Formation energy, by material and method

L12 YPt3 (Pm-3m)
- calculated, DFT-HSE06: -1.136 eV/atom
- calculated, DFT-r2SCAN: -1.058 eV/atom
- calculated, DFT-PBEsol: -0.993 eV/atom
- experiment: -347.6 kJ/mol, or -0.9007 eV/atom (formation enthalpy, direct synthesis calorimetry)

GdFeO3 (Pnma)
- calculated, DFT-PBEsol: -2.448 eV/atom
- calculated, DFT-PBE: -2.377 eV/atom
- calculated, PBE0: -2.716 eV/atom
- experiment: -1360 kJ/mol, or -2.82 eV/atom (formation enthalpy, 298.15 K, solid-state electrochemical cells and DSC)

cementite-type Co3C
- calculated, DFT-PBEsol: 0.043 eV/atom
- calculated, DFT-r2SCAN: 0.234 eV/atom
- calculated, PET-OMat-S (machine-learned potential): 0.103 eV/atom
- experiment: 3.95 kcal/mol, or 0.0428 eV/atom (formation enthalpy, 298 K)
- experiment: 4 kcal/mol, or 0.0434 eV/atom (formation enthalpy, 298 K)
- experiment: 16.511 kJ/mol, or 0.042781 eV/atom (formation enthalpy, 298 K)

thorite (ThSiO4)
- calculated, DFT-HSE06: -3.499 eV/atom
- calculated, DFT-PBE: -3.342 eV/atom
- calculated, DFT (LDA): -3.704 eV/atom
- experiment: -2118 kJ/mol, or -3.658 eV per atom (formation enthalpy, by oxide melt solution calorimetry)

TiC5H5Cl3 (P21/m)
- calculated, r²SCAN+rVV10: -0.575 eV/atom
- experiment: -609.9 kJ/mol, or -0.4515 eV/atom (formation enthalpy, quoted from the NIST WebBook)

CoTe (P63/mmc)
- calculated, DFT-r2SCAN: -0.04 eV/atom
- calculated, DFT (LDA): -0.181 eV/atom
- calculated, DFT-PBE: 0.027 eV/atom
- experiment: -38 kJ/mol, or -0.197 eV/atom (formation enthalpy, 298 K)
- experiment: -37.6 kJ/mol, or -0.195 eV/atom (formation enthalpy, NiAs type, 298 K)

MoOF4 (P21/c)
- calculated, r²SCAN+rVV10: -2.635 eV/atom
- experiment: -1380 kJ/mol, or -2.384 eV/atom (formation enthalpy, 298 K)
- experiment: -1377 kJ/mol, or -2.379 eV/atom (formation enthalpy)

Mn3N2 (I4/mmm)
- calculated, DFT-PBE: -0.258 eV/atom
- calculated, MACE-MPA-0 (machine-learned potential): -0.283 eV/atom
- experiment: -204.2 kJ/mol, or -0.4233 eV/atom (formation enthalpy, tetragonal)
- experiment: -191.6 kJ/mol, or -0.39722 eV/atom (formation enthalpy, η, 298 K)
- experiment: -194 kJ/mol, or -0.403 eV per atom (formation enthalpy, give or take 0.016, for the composition Mn₃N₁.₉₅, by oxide melt solution calorimetry)
- experiment: -191.63 kJ/mol, or -0.39722 eV/atom (formation enthalpy, 298 K)

PtHg4 (Im-3m)
- calculated, DFT-r2SCAN: -0.153 eV/atom
- calculated, DFT-PBEsol: -0.138 eV/atom
- calculated, DFT (LDA): 0.138 eV/atom
- experiment: -82 kJ/mol, or -0.17 eV/atom (formation enthalpy, quoted)
- experiment: -9.1 kcal/mol, or -0.0789 eV/atom (formation enthalpy)

rhombohedral GdOF
- calculated, DFT-HSE06: -3.943 eV/atom
- calculated, DFT-PBE: -3.79 eV/atom
- calculated, DFT-r2SCAN: -4.108 eV/atom
- experiment: -1201 kJ/mol, or -4.148 eV/atom (formation enthalpy, powder, 298 K, oxide melt drop solution calorimetry)

KClO4 (Pnma)
- calculated, PBE0: -0.635 eV/atom
- calculated, DFT-r2SCAN: -0.737 eV/atom
- calculated, DFT-HSE06: -0.632 eV/atom
- experiment: -433.46 kJ/mol, or -0.74875 eV/atom (formation enthalpy, 298 K)
- experiment: -432.75 kJ/mol, or -0.74753 eV/atom (formation enthalpy, 298 K)

chalcopyrite CdSnP2 (I-42d)
- calculated, PBE0: -0.171 eV/atom
- calculated, DFT (LDA): -0.083 eV/atom
- calculated, DFT-r2SCAN: -0.179 eV/atom
- experiment: -89.8 kJ/mol, or -0.233 eV/atom (formation enthalpy)